ScAl3N4 (space group P3m1) was studied in DFT-HSE06, where its calculated lowest direct band-gap energy E_dir equals 4.351 eV.

InAlN2 (space group P3m1) was studied in PBE+D3(BJ), where its calculated lowest direct band-gap energy E_dir equals 0.999 eV. Measurements on Al0.5In0.5N (alloy, wurtzite, P63mc) find an optical gap of 2.56 eV (film, sputtered on sapphire, degenerate n-type 10^20-10^21 cm-3, Burstein-Moss shifted).

Within AM05, Cu2GaInO4 (space group P-3m1) is found to have a calculated lowest direct band-gap energy E_dir of 0.943 eV.

Within GW (G0W0@PBE), InGaAl2N4 (space group I-4) is found to have a calculated lowest direct band-gap energy E_dir of 3.278 eV.

β-NaFeO2-type MgSnN2 was studied in DFT-r2SCAN, where its calculated lowest direct band-gap energy E_dir equals 1.583 eV. Experimentally, MgSnN2 (alloy, Fm-3m) has a band gap of 2.3 eV.

Within HSEsol, cubic ScPb2TaO6 (remark: doubtful: the step to a band edge, which was taken from another method's bands, may not hold here) is found to have a calculated lowest direct band-gap energy E_dir of 4.011 eV.

Within DFT-PBE, Pb3ZrTi2O9 (space group P4mm) (uniaxial strain ε = +1.6% along [001]) is found to have a calculated lowest direct band-gap energy E_dir of 2.896 eV.

Within PBE+SOC, t-ZrO2 (uniaxial strain ε = +1.2% along [001]) is found to have a calculated lowest direct band-gap energy E_dir of 4.173 eV. In experiments on ZrO2 (tetragonal, P42/nmc), the smallest direct gap is 5.87 eV (film, nanostructure, 5 nm layers in Al2O3 nanolaminate, Al2O3 absorption subtracted, optical transmission and reflection).